First-principles data

Task: estimate the r2SCAN+rVV10 result for BiSe2Y4 [Cmcm].
Answer: mean atomic volume 27 Å³/atom

Q: What does r2SCAN+rVV10 give for C14H16N2 [P2_1/c]?
A: The elastic constant C44 is 6.4 GPa, the elastic constant C55 is 6.6 GPa, the elastic constant C66 is 10.0 GPa, the elastic constant C15 is 0.5 GPa, the elastic constant C25 is -0.6 GPa and the elastic constant C35 is 4.0 GPa.

Task: estimate the r2SCAN result for In2Pd13 [P-1].
Answer: closest Pd–In contact distance 2.74 Å and distance between nearest palladium atoms 2.76 Å

Task: estimate the r2SCAN+rVV10 result for C6H6N2O3 [P-1].
Answer: elastic constant C45 -1.0 GPa, elastic constant C46 0.5 GPa and elastic constant C56 1.0 GPa

Task: estimate the r2SCAN+U result for FeScF5 [P21/c].
Answer: Curie-Weiss temperature θ_CW 1.1 K

Task: estimate the r2SCAN result for N3NbSc2 [Pnma].
Answer: small-sphere absorption in water over the 400–700 nm range 38 μm²/μm³ and small-sphere absorption in water over the 700–1350 nm range 4.4 μm²/μm³

Q: What does r2SCAN give for Al5CuRh6 [Cmmm]?
A: The mean Bader effective charge Q_B of Rh is -1.76 e, the mean Bader effective charge Q_B of Cu is 0.16 e and the mean Bader effective charge Q_B of Al is 2.08 e.

Task: estimate the r2SCAN result for SrCaAu2Ge2 [P-3m1].
Answer: net spin moment 0.2 Bohr magnetons per atom

Q: What does r2SCAN give for NbPd5Ti6 [Immm]?
A: The mean Bader effective charge Q_B of Ti is 1.31 e, the mean Bader effective charge Q_B of Nb is -0.54 e and the mean Bader effective charge Q_B of Pd is -1.46 e.

Task: estimate the r2SCAN result for ordered LaPd2Sn0.5Si1.5 [P-4m2].
Answer: elastic constant C11 180 GPa, elastic constant C12 69.7 GPa, elastic constant C13 107 GPa, elastic constant C33 161 GPa, elastic constant C44 56.5 GPa and elastic constant C66 35.4 GPa

Task: estimate the r2SCAN result for Ga2NiZr [I4mm].
Answer: compression modulus 143 GPa

Q: What does r2SCAN+rVV10 give for C3H5N5 [P21/c]?
A: The mean atomic volume is 8 Å³/atom.
As measured, C3H5N5 (P21/c) has a volume of 9.01 Å³/atom (298 K, diffraction).

Task: estimate the r2SCAN result for Ga6Sc5Zr [Cmmm].
Answer: imaginary part of the dielectric constant due to interband transitions at 0.5 eV 32, imaginary part of the dielectric constant due to interband transitions at 0.75 eV 26, imaginary part of the dielectric constant due to interband transitions at 1 eV 26, imaginary part of the dielectric constant due to interband transitions at 1.25 eV 35, imaginary part of the dielectric constant due to interband transitions at 1.5 eV 36 and imaginary part of the dielectric constant due to interband transitions at 2 eV 26

Task: estimate the r2SCAN+U shifted to the HSE06 gap result for TlCe(CO3)2 [C2/c].
Answer: absorption threshold for vertical transitions at α = 1 μm⁻¹ 5.48 eV, calculated absorption edge offset above E_g 1.03 eV, absorption threshold for vertical transitions at α = 10 μm⁻¹ 7.34 eV, coefficient of direct absorption for 589 nm light 0.00 per μm and ideal solar cell efficiency for a 0.5 μm thick absorber with direct absorption only 0.0 %

Q: What does HSE06 give for BaY2NiO5 [Immm]?
A: The maximum magnitude of the atomic-sphere moment μ(Ni) is 1.63 Bohr magnetons.

Task: estimate the r2SCAN+U result for Cl2I4Rb2U [C2/m].
Answer: magnetic moment at the U site 1.90 Bohr magnetons and magnetic moment at the Cl site -0.04 Bohr magnetons